formula, symmetry, system, experiment, theory, remark, result
Cd3Mg2S4Se, Imm2, -, -, PBEsol, -, electron effective mass 0.17 electron masses
BiIn5Au6, R32, +3% uniaxial strain along [1-100], -, HSE06, -, volume 23 Å³ per atom
Ni2CuSn, Amm2, -, -, r2SCAN, -, formation energy -0.1 eV per atom
AlAgSe2, P-4m2, +3% biaxial strain in the (001) plane, unstrained AlAgSe2 (I-42d): volume = 23.83 Å³/atom (diffraction), r2SCAN+D3(BJ), -, volume 25 Å³ per atom
CoRuAs2, P21/m, on the lattice of CoRuP2, -, PBEsol+DMFT, -, largest lasting moment of a d shell in the paramagnet 0.087 μB; largest instantaneous moment of a d shell 1.411 μB; mass enhancement of the quasiparticles 1.173
C2H3P, Cmc21, on the lattice of C2H3As, -, RS-DDH+SOC, -, calculated smallest direct gap 6.466 eV
Nb2MoO8, Cmm2, -, -, v2-sregTM, -, electron effective mass 1.48 electron masses
Zr4MgN5, Immm, -, -, MS-PBEl, -, density of states within about 0.2 eV of the Fermi level 0.234 states/eV per atom
Cu4AgDy, F-43m, "+2% biaxial strain in the (111) plane, other dimensions held", "unstrained Cu4AgDy (AuBe5 type, F-43m): saturation moment per atom = 1.47 μB (polycrystal, 4.2 K, extrapolated to infinite field, Faraday magnetization)", r2SCAN, -, magnetic moment 0.8 μB per atom
Co2Pt3Ni2, I4mm, +2.4% uniaxial strain along [110], -, PBEsol, -, volume 13 Å³ per atom
UPSe, P4/nmm, +2.4% uniaxial strain along [001], -, MACE-MPA-0 (machine-learned potential), -, "energy relative to the unstrained cell 2.783 meV/atom; uniaxial stress, positive in tension 1.795 GPa"
YLaO3, R-3, -, -, DD-PBE0, -, calculated smallest direct gap 6.652 eV
NpCl3, P63/m, "+1.5% uniaxial strain along [0001], other dimensions held", -, PBEsol, doubtful: the gap is so narrow that the bands may be crossed or inverted, calculated band gap 0.1 eV
Ir3MnSc2, P-3m1, -, -, mBEEF, doubtful: it includes the strain energy of another functional's geometry, formation energy -0.8 eV per atom
Sn2Cd2Sb3P, C2, -, -, PBEsol, -, formation energy 0.0 eV per atom
Sn2GaAlBa2H2, P3m1, +0.75% uniaxial strain along [0001], -, r2SCAN, -, "hole mass (harmonic mean over directions) 0.126 m_e; energy relative to the unstrained cell 0.164 meV/atom; uniaxial stress, positive in tension 0.385 GPa"
C10H22Cl4Se2Sn, C2/c, at 2 GPa, -, HSE06+D3, -, longest distance from Cl to its first shell of neighbours 3.213 Å; change in volume -13.66 %
Ti2Si5C7, R3m, -2.25% biaxial strain in the (0001) plane, -, r2SCAN, -, strain normal to the (0001) plane 0.882 %
LiBrF6, R-3m, -, -, LDA, -, volume 14 Å³ per atom
SnMoZrS6, P3m1, -, -, LDA, -, density of states within about 0.2 eV of the Fermi level 0.242 states/eV per atom
In4NPBi2, P3m1, at 2 GPa, -, PBEsol, -, lattice constant a 3.496 Å; lattice constant c 18.36 Å; density 7.881 g/cm³; mean distance to the nearest neighbour 2.572 Å; shortest distance from In to its first shell of neighbours 2.143 Å; longest distance from In to its first shell of neighbours 3.496 Å
CrRu2Pt6, C2/m, -, -, MACE-MPA-0 (machine-learned potential), not the ground state; without LO-TO splitting, highest zone-center phonon 222 cm⁻¹
Sc4GeAsTe2, P2/m, -, -, r2SCAN, -, density of states within about 0.2 eV of the Fermi level 0.326 states/eV per atom; shear modulus (Hill average) 49.97 GPa; Young's modulus (Hill average) 122.8 GPa; Poisson's ratio (Hill average) 0.229; longitudinal speed of sound in a polycrystal 5.216 km/s; transverse speed of sound in a polycrystal 3.092 km/s
SnAuAs, C2, -, -, HSE06, -, calculated smallest direct gap 0.846 eV